r²SCAN gives C3 Ge1 (P-4m2, tetragonal) a density ρ of 5.241 g cm⁻³, an average distance from each atom to its closest neighbor of 1.724 Å, a mean C–neighbor distance (4 nearest neighbors) of 1.744 Å and a mean Ge–neighbor distance (4 nearest neighbors) of 1.901 Å.
HSE03 gives Pt substituting for Pd (11-fold site) in BaPd4B (Pnma) (1 in 16) an average DOS within approximately ±0.4 eV of the Fermi level of 0.244 states/eV per atom.
GGA-PBEsol gives Au6 Ce1 Ge6 Sr2 (Fmmm, orthorhombic) a mean Sr–neighbor distance (16 nearest neighbors) of 3.415 Å.
r²SCAN predicts that a (101)-oriented Bi1 N2 U2 surface (I4/mmm, tetragonal) (7.4 Å film) has a computed band-gap energy of 0.00 eV.
HSE06 gives a (010)-oriented Co1 Ni2 Te2 surface (Ibam, orthorhombic) (20.7 Å film) an average DOS within approximately ±0.2 eV of the Fermi level of 0.347 states/eV per atom.
r²SCAN predicts that a (010)-oriented Ag1 Se3 Sn2 surface (Immm, orthorhombic) (11.4 Å film) has an average distance from each atom to its closest neighbor of 2.694 Å, a separation of the film's two opposite outermost atomic planes of 8.734 Å and a minimum interatomic distance of 2.603 Å.
LDA gives Bi on the Sb site (Bi_Sb) in Cu2 Pd5 Sb1 (Fmmm, orthorhombic) (1 in 4) an average DOS within approximately ±0.4 eV of the Fermi level of 0.534 states/eV per atom.
GGA-PBEsol predicts that a (10-10) film of Hf2Si (about 12 Å thick, with Ti for the outermost Hf) has a net magnetic moment μ of 0.08 Bohr magnetons per atom.
GGA-PBEsol predicts that Fe9 Sc1 Ta2 (C2/m, monoclinic) has a cell parameter a of 8.198 Å, a unit cell dimension b of 4.733 Å and a lattice parameter c of 8.140 Å.
r²SCAN+SOC predicts that Zr2TiC3 (I4/mmm) has an average DOS within approximately ±0.4 eV of the Fermi level of 0.136 states/eV per atom.
DSH predicts that Cd1 K2 O7 P2 (C2/c, monoclinic) has a computed widest DOS gap near the Fermi level EF of 8.254 eV and a computed energy separation between the highest filled and lowest empty states of 8.254 eV.
WC predicts that Pt on the Cu site (Pt_Cu) in Au1 Cu1 Si1 (F-43m, cubic) (1 in 8) has an average DOS within approximately ±0.4 eV of the Fermi level of 0.376 states/eV per atom.
PET-MAD-S 1.6 (machine-learned potential) predicts that Au1 Ca1 Sn1 Y1 (F-43m, cubic) has a bulk modulus B0 of 61 GPa.
r²SCAN predicts that Co3 Zn1 (R-3m, rhombohedral) has a mean atomic volume of 11.4 A^3/atom.
GGA-PBEsol gives a (010)-oriented Cu2 Na2 S4 Zr1 surface (C2/m, monoclinic) (7.4 Å film) a valence band maximum below the vacuum level of 4.77 eV.
HSE06 predicts that Ge substituting for Mg in akimotoite (MgSiO3) (R-3) (1 in 8) has a computed widest DOS gap near the Fermi level EF of 5.280 eV and a computed energy separation between the highest filled and lowest empty states of 5.280 eV. Measurements on undoped MgSiO3 (enstatite, Pbca) find a band gap of 8.8 eV (300 K, normal-incidence specular reflectance).
r²SCAN predicts that a (110)-oriented Mo5 Nb4 Ta1 surface (P4/mmm, tetragonal) (6.8 Å film) has a computed band-gap energy of 0.00 eV.
RS-DDH predicts that Fe substituting for Si in tetragonal SiS2 (I-42d) (1 in 8) has a computed widest DOS gap near the Fermi level EF of 1.483 eV, a computed energy separation between the highest filled and lowest empty states of 1.317 eV, a net spin magnetic moment per cell of 4 Bohr magnetons and a maximum site-projected spin moment of 3.492 Bohr magnetons.
r²SCAN gives N1 Sc4 Sn2 (I4/mmm, tetragonal) a cell parameter a of 4.375 Å, a lattice parameter c of 14.94 Å, a density ρ of 5.007 g cm⁻³, an average distance from each atom to its closest neighbor of 2.453 Å and a mean Sn–neighbor distance (9 nearest neighbors) of 3.079 Å.
TM gives the (100) surface of ScHf2Si2 (P4/mbm) (7.0 Å film) an E_vac − EF of 3.74 eV.
OFR2 gives CoRe2O8 (P-3m1) a net magnetic moment μ of 0.27 Bohr magnetons per atom. In the lab, it shows a saturation moment per atom of 0.1818 μB (powder, 2 K, VSM M-H curve to 9 T).
HSE06 predicts that neutral interstitial S (S_i) in strontium disulfide (SrS2) (C2/c, monoclinic) (24-atom cell) has a computed widest DOS gap near the Fermi level EF of 2.240 eV and a computed energy separation between the highest filled and lowest empty states of 2.240 eV. In the lab, SrS2 (C2/c) shows a band gap of 2.47 eV (nanostructure, diffuse reflectance).
PBEsol+D3(BJ) predicts that Ge on the As site (Ge_As) in As1 Sb4 Te7 (P-3m1, trigonal) (1 in 4) (remark: doubtful) has an average DOS within approximately ±0.4 eV of the Fermi level of 0.346 states/eV per atom.
PET-MAD-S 1.6 (machine-learned potential) predicts that Ge2 Pt1 Ti2 (P4/mbm, tetragonal) has a GH of 67.36 GPa, an E_VRH of 174.3 GPa, a C11 of 243.9 GPa, a C12 of 117.3 GPa, a C13 of 106.8 GPa and a C33 of 157.1 GPa.
HSE06 predicts that a neutral Ni vacancy (site 2 of 2) in Pd2Ni3GeSi3 (Amm2) (36-atom cell, from the pure elements) (remark: doubtful: it includes the strain energy of another functional's geometry) has an E_form of 1.42 eV.
rVV10 gives strontium dithionate (SrS2O6) (R3, rhombohedral) a GH of 4.37 GPa, an E_VRH of 11.49 GPa, a C11 of 29.92 GPa, a C12 of 19.10 GPa and a C13 of -1.38 GPa.
GGA-PBEsol predicts that Ge on the Al site (Ge_Al) in Al1 O4 W1 (C2/m, monoclinic) (1 in 6) (remark: doubtful: two programs disagree under PBEsol) has a net spin magnetic moment per cell of 0.999 Bohr magnetons.
r²SCAN gives a (100)-oriented As1 Fr1 Na2 S4 surface (I-42m, tetragonal) (14.4 Å film) a valence band maximum below the vacuum level of 5.77 eV.
HSE06 predicts that HfNbWC3 (P3m1) (remark: doubtful: it includes the strain energy of another functional's geometry) has a formation energy per atom of -0.53 eV per atom.
GGA-PBEsol gives neutral interstitial Cr (Cr_i) in C2 Cr1 O6 Tl1 (R-3, rhombohedral) (30-atom cell) (remark: doubtful: the cell isn't fully relaxed) a computed widest DOS gap near the Fermi level EF of 0.446 eV and a computed energy separation between the highest filled and lowest empty states of 0.446 eV.
r²SCAN predicts that a neutral O vacancy (V_O) (next to 2 Nb) in barium manganese niobate (Ba3MnNb2O9) (P-3m1, trigonal) (30-atom cell) has an average outward displacement of the defect's nearest neighbors of 0.097 Å and a largest displacement magnitude among host-lattice atoms of 0.098 Å.
r²SCAN+D3(BJ)-ATM predicts that a sheet of InAlCl6 has a conduction band minimum below the vacuum level of 3.78 eV.